* CoNi (R-3m, rhombohedral): MEAM (force field) volume 11.0 Å^3/atom
* C6Si3Ta2Ti (P3m1, trigonal): DFT (PBEsol) volume 11.9 Å^3/atom
* ordered SnTe0.75Se0.25 (Pm-3m, cubic): HSE06 hybrid DFT volume 30.9 Å^3/atom
* Ga2InScSe6 (Imm2, orthorhombic): HSE06 hybrid DFT volume 25.2 Å^3/atom
* Nb3Co2Rh (Cm), at 6 GPa: optPBE-vdW volume 14.4 Å^3/atom
* RbNaGeF6 (P312): PET-MAD-S 1.6 (machine-learned potential) volume 17.3 Å^3/atom
* Ca2MnI6 (P-31m), at 2 GPa: r2SCAN+rVV10 volume 34.8 Å^3/atom
* AgAu (Pmma, orthorhombic): DFT-LDA volume 16.4 Å^3/atom
* AgCa2Cu3Ni6 (Imm2, orthorhombic), +0.75% uniaxial strain along [001]: r2SCAN meta-GGA volume 14.4 Å^3/atom
* CoGdPb5 (P4/mmm, tetragonal), +2% biaxial strain in the (001) plane: SevenNet-l3i5 (machine-learned potential) volume 27.3 Å^3/atom
* InSiTe3 (P-31m, trigonal), +1% biaxial strain in the (0001) plane: HSE06+D3 volume 31.8 Å^3/atom
* PdTe5 (C2/m, monoclinic), -1% biaxial strain in the (001) plane: r2SCAN meta-GGA volume 29.5 Å^3/atom
* MnHg3S2Te2 (R-3m): PET-OMat-S (machine-learned potential) volume 24.0 Å^3/atom
* Nb2TiN3 (Immm), +1.5% biaxial strain in the (100) plane: DFT (PBEsol) volume 10.3 Å^3/atom
* Pb5S2I6 (C2/m): r2SCAN+rVV10 volume 35.9 Å^3/atom; vs experiment: volume 35.26 Å³/atom (diffraction)
* ReS8W3 (P-6m2, hexagonal), +1.5% biaxial strain in the (0001) plane: r2SCAN+D3(BJ) volume 18.4 Å^3/atom
* Mn4TiW (P-3m1, trigonal): MACE-MPA-0 (machine-learned potential) volume 12.5 Å^3/atom
* Pu2O3 (P-3m1): r2SCAN meta-GGA volume 14.7 Å^3/atom; vs experiment: volume 15.21 Å³/atom (diffraction)
* Ta5Mn (Cmmm), -1.5% biaxial strain in the (001) plane: SevenNet-l3i5 (machine-learned potential) volume 17.1 Å^3/atom
* Al2Ba2MnO6 (R-3m, rhombohedral): DFT (PBEsol) volume 14.8 Å^3/atom
* Ag4Al3GaTe8 (Cm, monoclinic), -3% uniaxial strain along [001]: r2SCAN meta-GGA volume 30.7 Å^3/atom
* C16H4Cl4N4 (P-1, triclinic), +1% biaxial strain in the (001) plane: r2SCAN+rVV10 volume 12.3 Å^3/atom; vs experiment: unstrained C16H4Cl4N4 (P-1): volume 12.89 Å³/atom (296 K, diffraction)
* CuRhTi6 (I4/mmm, tetragonal): r2SCAN meta-GGA volume 15.8 Å^3/atom
* V6C3N (R3): r2SCAN meta-GGA volume 10.1 Å^3/atom
* B2 FeSi: DFT (PBEsol) volume 10.2 Å^3/atom
* Ta2MoWSi2C6 (Cm), +1.2% biaxial strain in the (001) plane: DFT (PBEsol) volume 12.4 Å^3/atom
* InNi3Pd3Sn (Pm, monoclinic), +2% biaxial strain in the (010) plane: MACE-MPA-0 (machine-learned potential) volume 15.2 Å^3/atom
* Cu7Pb (Fm-3m, cubic): vdW-DF2 volume 15.1 Å^3/atom
* Cs2H4InK (Cm, monoclinic): SevenNet-0 (machine-learned potential) volume 28.1 Å^3/atom
* Ba2GeSiTe6 (P-1, triclinic), P-1 order with 100% unlike pairs: r2SCAN meta-GGA volume 38.1 Å^3/atom
* OSZr (Pnma, orthorhombic): r2SCAN+D3(BJ) volume 16.3 Å^3/atom; vs experiment: OSZr (P213): volume 15.40 Å³/atom (diffraction)
* CsH (Pm-3m, cubic), +2% biaxial strain in the (111) plane: DFT (PBEsol) volume 26.6 Å^3/atom; vs experiment: unstrained CsH (Fm-3m): volume 32.40 Å³/atom (diffraction)